Within LAK, a germanium dopant on a nitrogen site (site 3 of 3) in SrSi6N8 in Imm2 (1 in 16) (remark: doubtful) is found to have a total spin moment per cell of 1 Bohr magnetons.
an alpha-LiFeO2-type LiInO2(110) slab (7.7 Å film) was studied in HSE06@PBE, where its computed electronic band gap equals 2.83 eV. Measurements on LiInO2 (I41/amd) find an optical gap of 4.0 eV (from a Tauc plot, at an unstated temperature, by diffuse reflectance, on a powder).
PtPdGeSi in P2_1/m was studied in SevenNet-0 (machine-learned potential), where its formation enthalpy equals -0.57 eV per atom.
Within PBE+D3(BJ), Bi3SbTe6 in Cm is found to have a lattice parameter a of 7.549 Å, a unit-cell parameter b of 4.358 Å and a c of 20.26 Å.